Crystal, Symmetry, System, measured, Theory, Remark, Result
Ge₃TeSe₂, No. 156, -, -, "an independent-particle absorption spectrum (r²SCAN, shifted to HSE06's gap)", -, calculated energy of the absorption threshold above the fundamental gap 0.15 eV; birefringence at 589 nm 0.208; n at 589 nm 5.91
DyAlCO, P63mc, "gap: own, wavelength: 589, thickness: 500", -, "an independent-particle absorption spectrum (r²SCAN, shifted to r²SCAN+rVV10's gap)", 4f levels left out, calculated energy of the absorption threshold above the fundamental gap 0.83 eV; n at 589 nm 2.97; birefringence at 589 nm 0.386
Ca₂SnO₄, No. 55, -, -, "an independent-particle absorption spectrum (r²SCAN, shifted to HSE06's gap)", -, calculated energy of the absorption threshold above the fundamental gap 0.18 eV; birefringence at 589 nm 0.036; n at 589 nm 1.89
Ba₃MnTa₂O₉, No. 164, -, -, "an independent-particle absorption spectrum (r²SCAN, shifted to HSE06's gap)", -, calculated energy of the absorption threshold above the fundamental gap 1.20 eV; birefringence at 589 nm 0.014; n at 589 nm 2.07
orthorhombic Ca₂Ge, -, "gap: own, wavelength: 589, thickness: 500", -, "an independent-particle absorption spectrum (r²SCAN, shifted to r²SCAN+rVV10's gap)", -, calculated energy of the absorption threshold above the fundamental gap 0.46 eV; n at 589 nm 4.69; birefringence at 589 nm 1.143
Sr(IO₃)₂·H₂O, No. 14, "gap: own, wavelength: 589, thickness: 500", -, r2SCAN meta-GGA, -, calculated energy of the absorption threshold above the fundamental gap 0.03 eV; calculated Kane parameter E_p for the transition across the lowest direct bandgap 0.26 eV; n at 589 nm 1.78; birefringence at 589 nm 0.070
Ni₂InNbO₆, No. 146, "gap: HSE06, wavelength: 589, thickness: 500", -, "an independent-particle absorption spectrum (r²SCAN+U, shifted to HSE06's gap)", -, calculated energy of the absorption threshold above the fundamental gap 0.40 eV; n at 589 nm 2.22; birefringence at 589 nm 0.066
wollastonite-type CaGeO₃, -, "gap: HSE06, wavelength: 589, thickness: 500", -, "an independent-particle absorption spectrum (r²SCAN, shifted to HSE06's gap)", -, calculated energy of the absorption threshold above the fundamental gap 0.23 eV; n at 589 nm 1.71; birefringence at 589 nm 0.046
Ba2In2O5, Ima2, -, -, "an independent-particle absorption spectrum (r²SCAN, shifted to HSE06's gap)", -, calculated energy of the absorption threshold above the fundamental gap 0.80 eV; birefringence at 589 nm 0.094; n at 589 nm 2.06
CdBe₄Te₅, No. 82, "gap: HSE06, wavelength: 589, thickness: 500", -, "an independent-particle absorption spectrum (r²SCAN, shifted to HSE06's gap)", -, calculated energy of the absorption threshold above the fundamental gap 0.63 eV; n at 589 nm 2.83; birefringence at 589 nm 0.017
MgZn₂S₃, No. 36, -, -, "an independent-particle absorption spectrum (r²SCAN, shifted to HSE06's gap)", -, calculated energy of the absorption threshold above the fundamental gap 0.03 eV; birefringence at 589 nm 0.019; n at 589 nm 2.24
wurtzite-stannite Cu₂ZnGeS₄, No. 31, -, "Cu2ZnGeS4 (I-4): refractive index 2.65 (at 886 nm, variable-angle spectroscopic ellipsometry)", "an independent-particle absorption spectrum (r²SCAN, shifted to HSE06's gap)", -, calculated energy of the absorption threshold above the fundamental gap 0.17 eV; birefringence at 589 nm 0.276; n at 589 nm 2.95
V₃MoO₆, No. 146, "gap: HSE06, wavelength: 589, thickness: 50", -, "an independent-particle absorption spectrum (r²SCAN+U, shifted to HSE06's gap)", -, calculated energy of the absorption threshold above the fundamental gap 0.21 eV; n at 589 nm 2.72; birefringence at 589 nm 0.021
La₂Zr₂O₅S₂, No. 139, -, -, "an independent-particle absorption spectrum (r²SCAN, shifted to HSE06's gap)", -, calculated energy of the absorption threshold above the fundamental gap 0.71 eV; birefringence at 589 nm 0.015; n at 589 nm 2.27
BaAg2SiS4, I222, "gap: HSE06, wavelength: 589, thickness: 500", -, "an independent-particle absorption spectrum (r²SCAN+rVV10, shifted to HSE06's gap)", -, calculated energy of the absorption threshold above the fundamental gap 1.30 eV; n at 589 nm 2.51; birefringence at 589 nm 0.157
HfO2, Pca21, "gap: G0W0, wavelength: 532, thickness: 500", HfO2 (phase not stated): refractive index 1.95 (infrared), "an independent-particle absorption spectrum (r²SCAN, shifted to G0W0's gap)", -, calculated energy of the absorption threshold above the fundamental gap 0.35 eV; n at 532 nm 2.10; birefringence at 532 nm 0.050
GaAl₄Sb₅, No. 44, -, -, "an independent-particle absorption spectrum (r²SCAN, shifted to HSE06's gap)", -, calculated energy of the absorption threshold above the fundamental gap 0.28 eV; birefringence at 589 nm 0.045; n at 589 nm 3.92
Al₄C₂SeS, No. 156, -, -, "an independent-particle absorption spectrum (r²SCAN, shifted to HSE06's gap)", -, calculated energy of the absorption threshold above the fundamental gap 0.75 eV; birefringence at 589 nm 0.096; n at 589 nm 2.52
Ga₂GeTe, No. 122, "gap: G0W0, wavelength: 248, thickness: 500", -, "an independent-particle absorption spectrum (r²SCAN+rVV10, shifted to G0W0's gap)", -, calculated energy of the absorption threshold above the fundamental gap 0.10 eV; n at 248 nm 2.32; birefringence at 248 nm 0.178
Li₄NH, No. 88, -, -, "an independent-particle absorption spectrum (r²SCAN, shifted to HSE06's gap)", -, calculated energy of the absorption threshold above the fundamental gap 0.41 eV; birefringence at 589 nm 0.148; n at 589 nm 2.20
YAlCO, No. 186, -, -, "an independent-particle absorption spectrum (r²SCAN, shifted to HSE06's gap)", -, calculated energy of the absorption threshold above the fundamental gap 0.92 eV; birefringence at 589 nm 0.287; n at 589 nm 2.68
tetragonal spinel LiZnNbO4, P4322, "gap: own, wavelength: 589, thickness: 500", -, r2SCAN meta-GGA, -, calculated energy of the absorption threshold above the fundamental gap 0.19 eV; calculated Kane parameter E_p for the transition across the lowest direct bandgap 1.02 eV; n at 589 nm 2.10; birefringence at 589 nm 0.010
MgZnS₂, No. 115, -, -, "an independent-particle absorption spectrum (r²SCAN, shifted to HSE06's gap)", -, calculated energy of the absorption threshold above the fundamental gap 0.02 eV; birefringence at 589 nm 0.015; n at 589 nm 2.19
CuAlSnS₄, No. 74, "gap: HSE06, wavelength: 589, thickness: 500", -, "an independent-particle absorption spectrum (r²SCAN, shifted to HSE06's gap)", -, calculated energy of the absorption threshold above the fundamental gap 0.10 eV; n at 589 nm 3.02; birefringence at 589 nm 0.091